tetragonal NiAu4Ag [No. 123], +3% shear strain between [100] and [001] by LDA -> density of states N(E) averaged over approximately E_F ± 0.2 eV 0.419 states/eV per atom, energy relative to the unstrained structure 3.492 meV per atom, shear stress 2.395 GPa
tetragonal Mg3Sc4Ti [No. 123] by r2SCAN+rVV10+SOC -> cell volume per atom 23 Å^3/atom
Ti4Pt4Pb3Si [Amm2] by r2SCAN -> computed direct gap E_g,dir 0.678 eV
rhombohedral MnAgF6 [No. 148], on the lattice of ReAgF6 by MACE-MPA-0 (machine-learned potential) (remark: without LO-TO splitting) -> highest Γ-point phonon frequency 466 cm^-1
cubic MgLu3N [No. 221] by PBEsol -> density of states N(E) averaged over approximately E_F ± 0.2 eV 1.080 states/eV per atom, G_VRH 51.42 GPa, Hill-averaged Young's modulus 128.3 GPa, single-crystal elastic constant C11 135.0 GPa, single-crystal elastic constant C12 59.38 GPa, single-crystal elastic constant C44 63.20 GPa
β-cristobalite AlPO4 [F-43m] by PBEsol -> E_f -2.7 eV per atom; vs experimental value: AlPO4 (phase not stated): formation enthalpy -1733.8 kJ/mol (single crystal, 298 K)
CsCl-type MnRh by LDA (remark: without LO-TO splitting) -> highest Γ-point phonon frequency 236 cm^-1
Be2Zn3S4Se [I-4m2] by r2SCAN+D4 -> E_f -1.1 eV per atom
tetragonal TaTiNb4Si4 [No. 83], +1% biaxial strain in the (001) plane by PBEsol -> density of states N(E) averaged over approximately E_F ± 0.2 eV 0.570 states/eV per atom, energy relative to the unstrained structure 3.538 meV per atom, half-trace of the in-plane stress tensor (compression negative) 3.645 GPa
tetragonal zinc silicate [No. 121] by PBEsol -> harmonic mean of the directional hole effective masses 1.761 m_e, G_VRH 35.28 GPa, Hill-averaged Young's modulus 95.41 GPa, single-crystal elastic constant C11 138.5 GPa, single-crystal elastic constant C12 87.45 GPa
trigonal LaAuCdSb2 [No. 156] by PBEsol -> bulk modulus B 56 GPa
rutile germanium dioxide [No. 136], -2.25% biaxial strain in the (110) plane, other dimensions held by r2SCAN (remark: without LO-TO splitting) -> highest Γ-point phonon frequency 918 cm^-1; vs experimental value: unstrained GeO2 (rutile-type, P42/mnm): highest zone-centre phonon 873 cm⁻¹ (300 K, micro-Raman spectroscopy)
cubic CdPdNiIn [No. 216], on the lattice of MgPdNiIn by PBEsol -> computed band gap 0.0 eV
tetragonal ScZrRuPt [No. 119] by PBEsol -> lattice constant a 4.577 angstrom, unit-cell parameter c 6.514 angstrom, mass density 10.52 g/cm3, mean distance to the closest neighbouring atom 2.809 angstrom, mean Pt–neighbor distance (8 nearest neighbors) 2.809 angstrom
Cr2S3 [R-3c] by r2SCAN -> cell volume per atom 17 Å^3/atom
defect chalcopyrite cadmium gallium selenide, on the lattice of MnGa2Se4 by r2SCAN -> computed band gap 2.0 eV; vs experimental value: unstrained CdGa2Se4 (I-4): band gap 2.43 eV (single crystal, photoelectric measurements)
AlZr3 [Pmm2], on the lattice of MgZr3 by HSE06 -> computed band gap 0.0 eV; vs experimental value: unstrained AlZr3 (Pm-3m): band gap 0 eV (a metal, no gap)
orthorhombic Ti2SiGe [No. 38] by PET-OMAD-S (machine-learned potential) -> bulk modulus B 137 GPa
orthorhombic Nb2TaMo3 [No. 35] by HSE06 -> computed band gap 0.0 eV
Cs3AuSeS [R3c] by r2SCAN+D3(BJ) -> electron band mass 0.47 m_e
orthorhombic YTaN2O [No. 26] by r2SCAN (remark: without LO-TO splitting) -> highest Γ-point phonon frequency 932 cm^-1
rhombohedral tungsten diboride [No. 166] by r2SCAN+SOC -> density of states N(E) averaged over approximately E_F ± 0.2 eV 0.290 states/eV per atom
quaternary Heusler TiFeCoAl by PET-OMAD-S (machine-learned potential) (remark: without LO-TO splitting) -> highest Γ-point phonon frequency 356 cm^-1
cubic TiTaMnIr [No. 216] by GW (G0W0 from PBE) -> computed band gap 0.0 eV
cubic TiNi2Pb [No. 225], on the lattice of TiNi2Sn by r2SCAN+rVV10 -> density of states N(E) averaged over approximately E_F ± 0.2 eV 0.565 states/eV per atom, average band velocity magnitude at E_F 3.585 10⁵ m/s, maximum local spin moment 0.000 Bohr magnetons
rhombohedral cesium hexafluoroosmate(V) [No. 166], on the lattice of FrOsF6 by PBEsol -> lowest q = 0 optical phonon frequency ν_opt (minus sign if imaginary) 10.15 cm^-1
HfTi3N2 [Imma] by r2SCAN+SOC -> E_f -1.4 eV per atom
monoclinic Rb3La3S3Te2Se [No. 8] by PBEsol -> computed band gap 1.9 eV
orthorhombic magnesium aluminate [No. 74] by SCAN (remark: doubtful: it includes the strain energy of another functional's geometry) -> E_f -3.3 eV per atom; vs experimental value: MgAl2O4 (spinel, Fd-3m): formation enthalpy -2303.6 kJ/mol (298 K)
K5H4F [R-3m] by LDA -> electron band mass 0.52 m_e
rhombohedral PbZn4SeTe4 [No. 160], on the lattice of CdZn4SeTe4 by r2SCANh -> computed band gap 1.3 eV
trigonal Hf3PtSe8 [No. 164], +1.6% biaxial strain in the (0001) plane by HSE06+D3(BJ) -> computed band gap 0.4 eV